Computed values

According to optB86b-vdW, LuBiPoSe2 in R3m has a theoretical min. direct gap of 0.61 eV. According to DFT-HSE06, lithium lutetium yttrium oxide (Li$_{2}$LuYO$_{4}$) in Pmc2$_{1}$ has a theoretical min. direct gap of 6.30 eV, a calculated density of 5.90 g/cm^3 and an energy above the lowest-energy combination of other phases of 1 meV atom⁻¹. According to DFT-r2SCAN, ScOI in Pmmn has a theoretical min. direct gap of 2.51 eV. At the DFT-HSE06 level, potassium gold bromide (KAuBr$_{3}$) in C2/m shows a theoretical min. direct gap of 1.30 eV. At the r²SCAN+U+rVV10 level, HfMoI$_{2}$Br$_{5}$ in P2/c shows a theoretical min. direct gap of 2.63 eV. According to DFT-HSE06, Zn$_{2}$Sn$_{2}$AsP$_{3}$ in R3m has a theoretical min. direct gap of 0.46 eV. According to HSEsol, sodium silver tin selenide (NaAgSnSe$_{2}$) in Pmn2$_{1}$ has a theoretical min. direct gap of 0.67 eV, a calculated density of 5.79 g/cm^3 and an energy above the lowest-energy combination of other phases of 28 meV atom⁻¹. At the DFT-r2SCAN level, sodium manganese telluride (NaMnTe$_{2}$) in I2$_{1}$2$_{1}$2$_{1}$ shows a theoretical min. direct gap of 0.13 eV. At the r²SCAN+rVV10 level, sodium copper manganese telluride (NaCuMnTe$_{2}$) in P3m1 shows a theoretical min. direct gap of 1.25 eV. According to DFT-HSE06, Ba2SrZrO5 in Imm2 has a theoretical min. direct gap of 4.54 eV and a calculated density of 5.36 g/cm^3. According to DFT-HSE06, CaS$_{2}$O$_{6}$ in P2$_{1}$/c has a theoretical min. direct gap of 7.50 eV. According to r²SCANh, HfSnO4 in Pnc2 has a theoretical min. direct gap of 4.71 eV, a calculated density of 8.35 g/cm^3 and an energy above the lowest-energy combination of other phases of 37 meV atom⁻¹. According to HSEsol, KPrSiS$_{4}$ in P2$_{1}$ (remark: 4f levels left out) has a theoretical min. direct gap of 3.58 eV. According to DFT-HSE06, NaBO$_{2}$ in R$\bar{3}$c has a theoretical min. direct gap of 5.91 eV and a calculated density of 2.48 g/cm^3. Experiment gives it a density of 2.464 g/cm³ (hexagonal). At the DFT-HSE06 level, copper tin telluride (Cu$_{2}$SnTe$_{3}$) in Imm2 shows a theoretical min. direct gap of 0.30 eV. According to DFT-HSE06, Li7ONTe in Ima2 has a theoretical min. direct gap of 3.75 eV and a theoretical fundamental gap including spin–orbit effects of 3.67 eV. According to DFT-r2SCAN, cesium silver telluride (CsAgTe) in Cmcm has a theoretical min. direct gap of 2.41 eV. At the DFT-HSE06 level, rubidium tin bromide (RbSnBr$_{3}$) in Pnma shows a theoretical min. direct gap of 1.56 eV. At the DFT-PBE level, KNO$_{3}$ in P$\bar{4}$2$_{1}$m shows a theoretical min. direct gap of 3.49 eV. According to DFT-HSE06, cesium tungsten sulfide (Cs$_{2}$WS$_{4}$) in Cmc2$_{1}$ has a theoretical min. direct gap of 3.09 eV. According to PBE+D3, cubic dinitrogen tetroxide (NO$_{2}$) has a theoretical min. direct gap of 2.82 eV. According to r²SCAN+U, rubidium nickel manganese oxide (Rb$_{6}$Ni$_{5}$Mn$_{6}$O$_{23}$) in P1 has a theoretical min. direct gap of 0.30 eV. According to r²SCANh, TlSe-type TlInS$_{2}$ has a theoretical min. direct gap of 1.69 eV, a calculated density of 6.11 g/cm^3 and an energy above the lowest-energy combination of other phases of 13 meV atom⁻¹. When TlInS2 (monoclinic layered, C2/c) is measured, the smallest direct gap is 2.28 eV (300 K, optical measurements). According to DFT-HSE06, Tl5O2I in P21/m has a theoretical min. direct gap of 1.52 eV.